Calculated properties

Crystal, Space group, System, Theory, Remark, Result, lab value
CaPtO₃, Cmcm, -, AM05, -, mean atomic volume 11.3 Å³/atom, volume 11.40 Å³/atom (diffraction)
RhGe, Pnma, -, DFT-PBE, -, mean atomic volume 15.5 Å³/atom, volume 15.01 Å³/atom (diffraction)
zircon-type HoPO₄, -, -, B3LYP, the highest of several in any direction, longitudinal optical phonon frequency at the Γ point 1180 cm-1, -
KV₄O₁₀, Cmcm, -, rev-vdW-DF2, in its own antiferromagnetic order, magnetic moment per atom 0.00 μ_B/atom, -
rock-salt SrO, Fm-3m, -, DFT-PBE, -, ΔEf -2.72 eV per atom, "formation enthalpy -592 kJ/mol (298 K, Kubaschewski thermochemical tables)"
B33 ZrNi, -, -, PBE+D3, -, compressional wave velocity vp 5.10 km s⁻¹; transverse speed of sound 2.23 km s⁻¹; Debye temperature 289 K, Debye temperature 270 K (CrB type)
TlTaS₃, Pnma, -, revTPSS, -, theoretical Eg (direct) 0.44 eV, optical gap 0.78 eV (at an unstated temperature)
MnP-type PtSi, -, based on the r2SCAN crystal structure, RPA, -, cohesive energy E_coh 5.65 eV per atom, -